compound, symmetry, experimental value, method, mean atomic volume [Å³/atom]
RbPtF3, Pm-3m, -, r²SCAN, 16.7
CaAs, P-62m, volume = 26.39 Å³/atom (diffraction), GGA-PBE, 26.6
Sc2Be15Al2, R-3m, -, GGA-PBE, 10.3
Pt2NiLiO6, No. 12, -, r2SCAN+U, 11.5
VF3, Imma, VF3 (R-3c): volume = 12.95 Å³/atom (diffraction), r²SCAN, 14.5
K2Fe4O7, P-31m, -, r²SCAN, 12.2
EuMnO3, Pnma, volume = 11.67 Å³/atom (diffraction), GGA-PBE, 11.4
BaTbAgTe3, Cmcm, -, r²SCAN, 32.9